Simulation summary

orthorhombic BiPO₄ (space group Cmcm); PBEsol (remark: without LO-TO splitting); maximum zone-center phonon frequency (no LO-TO splitting): 1021 cm^-1; vs measured: BiPO4 (P21/c): highest zone-centre phonon = 1076 cm⁻¹ (FTIR of powder)
orthorhombic Al₉Nb₂Ta (space group Fmmm); PBEsol; N(E) within ~0.4 eV of EF: 0.170 states/eV per atom; Hill shear modulus: 110.5 GPa; E_Hill: 260.8 GPa; Hill-averaged Poisson ratio: 0.179; vL (polycrystal): 7.240 km s⁻¹; aggregate shear-wave velocity VS: 4.526 km s⁻¹
Cd3Ge3S2Se2Te2 (space group Cm); r2SCAN (remark: doubtful: the gap is so narrow that the bands may be inverted); hole effective mass (harmonic mean over directions): 0.293 m₀
trigonal Ti₃HfSi₂C₆ (space group P3m1); r2SCAN; conduction-band effective mass: 0.74 m₀
tetragonal PbGeO₄ (space group I4₁md); PBEsol (remark: doubtful: the cell is unstable against strain in DFT); elastic stiffness c11: 301.6 GPa; elastic stiffness c12: -13.77 GPa; elastic stiffness c13: 134.8 GPa; elastic stiffness c33: 398.3 GPa; elastic stiffness c44: 39.84 GPa
RhCo7 (space group Fm-3m), on the lattice of RhCu7; r2SCAN; avg. NN distance rNN: 2.557 Å; average Co-site bond length (12 nearest neighbors): 2.557 Å
hexagonal ZnZr₄SiC₂ (space group P6̄m2); SCAN+rVV10; N(E) within ~0.2 eV of EF: 0.533 states/eV per atom
Ta2CuAl5 (space group P4/mmm); EAM (force field); cell volume per atom: 16 Å³ per atom
orthorhombic PtNO₂F₆ (space group Cmmm), under 2 GPa pressure; r²SCAN+D3(BJ); net magnetization: 0.1 μB per atom
monoclinic ZnCd₂MgTe₄ (space group Cm); MACE-MPA-0+D3(BJ) (machine-learned potential); aggregate shear-wave velocity VS: 1.582 km s⁻¹; Debye temperature derived from elastic moduli: 165.3 K
tetragonal Hf₄CB₃ (space group P4/mmm); PBEsol; elastic stiffness c33: 445.2 GPa; elastic stiffness c44: 81.20 GPa; Hill-averaged Poisson ratio: 0.253; vL (polycrystal): 5.400 km s⁻¹; aggregate shear-wave velocity VS: 3.106 km s⁻¹; Debye temperature derived from elastic moduli: 433.5 K
trigonal Zr₄Si₂CN (space group P3̄m1), lattice fixed to that of Ti₄Si₂CN; PBEsol; avg. NN distance rNN: 2.246 Å; average Zr-site bond length (3 nearest neighbors): 2.133 Å